DFT results

* Zr2N2O(100) surface (I4/mmm), 6.0 Å thick: HSE06 electron affinity (EA) 1.81 eV
* TiMoAl4 (I-4m2): SG4 electronic density of states near the Fermi level (within about 0.4 eV) 0.640 states/eV per atom
* ZnTe (P6422): mTASK calculated largest gap near EF 1.532 eV, calculated occupied-unoccupied gap 1.532 eV; vs experimental value: ZnTe (F-43m): band gap 2.39 eV (2 K)
* Mg2Cd2HgS5 (Cm), (010) surface, 8.2 Å film: HSE06 calculated VBM–CBM gap 2.99 eV
* MgInCl3 (Pm-3m), neutral Mg-on-In antisite, 40-atom cell: PBEsol (remark: doubtful: the cell's symmetry or starting geometry may have kept it from a lower structure) net spin magnetic moment per cell 1 μ_B, maximum atom-resolved spin moment 0.649 μ_B
* MnAg3Se4 (I-42m): r2SCAN lattice parameter a 5.930 Å, unit-cell edge length c 11.45 Å
* PbClBr (Pnma), (110) surface, 7.8 Å film: HSE06 calculated VBM–CBM gap 4.26 eV
* HfPd2P2 (P-3m1), (11-20) surface, 7.8 Å film: LDA electronic density of states near the Fermi level (within about 0.2 eV) 0.556 states/eV per atom
* Pt3In2 (P63/mmc), Pt-site Ga, site fraction 1/24: PBEsol electronic density of states near the Fermi level (within about 0.4 eV) 0.265 states/eV per atom
* Mg3Y3PdGa2 (P31m): OFR2 electronic density of states near the Fermi level (within about 0.4 eV) 0.720 states/eV per atom
* LaPd3S4 (Pm-3n), neutral B interstitial, 32-atom cell: HSE06 calculated occupied-unoccupied gap 0.000 eV
* TaNi6Zn (P4/mmm), Ta-site Nb, site fraction 1/4: r2SCAN electronic density of states near the Fermi level (within about 0.4 eV) 0.745 states/eV per atom
* Ba2Hf2ZrO8 (C2/m): HSE06 calculated VBM–CBM gap 5.66 eV
* MgYPd5AsP (P4mm): WC formation energy from the elements -0.81 eV atom⁻¹
* Cd4MgHgZn2Te8 (Imm2): r2SCAN formation energy from the elements -0.57 eV atom⁻¹
* FeRh2Ge(100) surface (I4/mmm), 4.0 Å thick: HSE06 electronic density of states near the Fermi level (within about 0.2 eV) 0.472 states/eV per atom, spin polarization near EF -26.72 %, maximum atom-resolved spin moment 3.604 μ_B
* RbTlCdSe2 (C2/m), (010) surface, 4.4 Å film: PBEsol E_surf 0.25 J/m2
* Sc3PtAu2In3 (P31m), In-site Mg, site fraction 1/9: PBEsol substitutional energy 0.38 eV
* Ba2Zn2Al(010) surface (C2/m), 7.4 Å thick: PBEsol (remark: doubtful) electronic density of states near the Fermi level (within about 0.2 eV) 0.760 states/eV per atom
* BaCaLa(100) surface (P4/nmm), 7.8 Å thick: r2SCAN average nearest-neighbor distance 3.755 Å, film thickness measured between the outermost atomic centers 6.456 Å, smallest interatomic separation 3.491 Å
* YSc4InN6 (P-3m1), neutral vacant N site (next to 6 Sc), relative to the pure elements, supercell of 36 atoms: MACE-MPA-0 (machine-learned potential) E_f 3.29 eV
* Sr2Ga3 (Fdd2): PBEsol compression modulus 40 GPa
* Pb2CdSe2Te(11-20) surface (P-3m1), 8.6 Å thick: HSE06 electron affinity (EA) 3.51 eV
* Mg2CdZn2S5 (I-4m2), (100) surface, 3.9 Å film: PBEsol ionization energy 6.14 eV